Within DFT-r2SCAN, Bi31RhO32Se16 [No. 99] is found to have a cell volume per atom of 18.6 Å^3/atom.
The (100) surface of SrZr5O11 [P21/c] was studied in DFT-r2SCAN, where its surface formation energy equals 1.06 J/m².
Within DFT-r2SCAN, Ba2Lu2O5 [No. 46] is found to have a D_calc of 7.31 g/cm3, a decomposition energy (negative if stable) of 36 meV atom⁻¹ and a cohesive energy per atom of 6.36 eV per atom.
Cu2VO3(PO4) [No. 8] was studied in r2SCAN+U+rVV10, where its incompressibility equals 103 GPa.
BaPt2In3 [No. 63] was studied in DFT-r2SCAN, where its magnetization M equals 0.00 μ_B/atom.
Within r2SCAN, quasi-harmonic to first order, Ba3In2O6 [No. 139] is found to have an α_V/3 at 300 K (r2SCAN) of 13.0 10⁻⁶/K, a mean linear CTE (300–1000 K, r2SCAN) of 14.0 10⁻⁶/K, an average Grüneisen parameter at 300 K (r2SCAN) of 1.83 and a thermal pressure coefficient αK_T at 300 K calculated with r²SCAN of 3.80 MPa/K.
Within DFT-r2SCAN, Co47Ga16Sn [No. 42] is found to have a magnetization M of 1.21 μ_B/atom.
In experiments on NiGa (Pm-3m), the formation enthalpy is -89.81 kJ/mol (powder, 298 K, direct synthesis calorimetry). Within DFT-r2SCAN, CsCl-type NiGa is found to have an E_form of -0.36 eV per atom.
Within DFT-r2SCAN, the InSb (110) surface is found to have a surface formation energy of 0.45 J/m².
Within DFT-r2SCAN, the In2AlP3 (112) surface [No. 119] is found to have a surface formation energy of 1.03 J/m².
Within DFT-r2SCAN, Nb5Mo3 [No. 123] is found to have a D_calc of 9.18 g/cm3, a decomposition energy (negative if stable) of -1 meV atom⁻¹, a cohesive energy per atom of 6.22 eV per atom and a DOS at the Fermi level of 0.70 per eV per atom.
Within HSE06+D3, AgIn3Sb2Te2 [No. 115] is found to have a theoretical smallest direct gap of 0.61 eV, a theoretical band gap with SOC of 0.38 eV, a D_calc of 6.00 g/cm3 and a decomposition energy (negative if stable) of 20 meV atom⁻¹.
MgZr3O [Cmcm] was studied in DFT-r2SCAN, where its Wulff shape elongation equals 1.05, its flatness of the equilibrium crystal habit equals 1, its percentage area of the main crystallographic form in the equilibrium habit equals 24 %, its area-averaged γ of the equilibrium crystal shape (ECS) equals 1.621 J/m², its formation energy of a 5 nm nanoparticle equals -0.896 eV per atom and its sphericity of the Wulff shape equals 0.95.
The (110) surface of FeTi2O5 [Cmcm] (on: cation, u: Fe 0 Ti 0) was studied in r2SCAN+U with 0 eV on Fe and 0 eV on Ti, where its cation-site NH3 adsorption energy equals -1.09 eV.
Within DFT-r2SCAN, the Fe4AlSi3 (11-20) surface [No. 146] is found to have a surface formation energy of 2.12 J/m².
Within DFT-r2SCAN, BaLaIr4Ge4 [No. 123] is found to have a theoretical E_gap of 0.00 eV.